Task: estimate the PET-MAD-S 1.6 (machine-learned potential) result for TaN (P63/mmc).
Answer: mean atomic volume 10.7 Å³ per atom
When it is measured, the volume is 9.89 Å³/atom (diffraction).

Task: estimate the GGA-PBE result for a sheet of SnCdO2.
Answer: formation energy from the elements -0.93 eV atom⁻¹

Task: estimate the SevenNet-0 (machine-learned potential) result for AlGa2InO6 (#146).
Answer: compression modulus 182 GPa

Q: What does GGA-PBEsol give for Ga2InSbAs2 (#156)?
A: The compression modulus is 57 GPa.

Q: What does HSE give for La4LuSc3O12 (P-1) (+2% uniaxial strain along [001], other dimensions held)?
A: The calculated VBM–CBM gap is 5.86 eV.

Task: estimate the PET-MAD-S 1.6 (machine-learned potential) result for BHfN2Cl (#119).
Answer: second-order elastic constant C11 156.2 GPa, second-order elastic constant C12 156.0 GPa, second-order elastic constant C13 101.2 GPa, second-order elastic constant C33 333.2 GPa and second-order elastic constant C44 11.89 GPa

Q: What does PBE0@PBE give for ZrGe2SiO8 (#47)?
A: The calculated VBM–CBM gap is 3.85 eV.

Task: estimate the GGA-PBEsol result for AlFe2Cr (#225).
Answer: calculated density 7.227 g/cm3, mean distance to the closest neighbouring atom 2.423 Å, a 5.596 Å and avg. NN distance at the Cr site (8 neighbors) 2.423 Å
In the lab, AlFe2Cr (Fm-3m) shows a = 5.805 Å (L2_1).

Q: What does SevenNet-l3i5+D3(BJ) (machine-learned potential) give for NaCsHI (#99)?
A: The second-order elastic constant C11 is 27.74 GPa, the second-order elastic constant C12 is 9.93 GPa, the second-order elastic constant C13 is 2.99 GPa, the second-order elastic constant C33 is 27.71 GPa and the second-order elastic constant C44 is -0.29 GPa.

Task: estimate the PBE+D3(BJ) result for CdGa2HfO6 (P-3m1).
Answer: mean atomic volume 11.9 Å³ per atom

Task: estimate the PET-OMat-S (machine-learned potential) result for Nb2SrC2 (#10) (-3% isotropic strain within the (001) plane).
Answer: mean atomic volume 16.9 Å³ per atom

Q: What does HSE06@PBE give for Sn2ZnCdO6 (#146) (+2.25% [0001] uniaxial strain)?
A: The calculated smallest direct gap is 2.993 eV.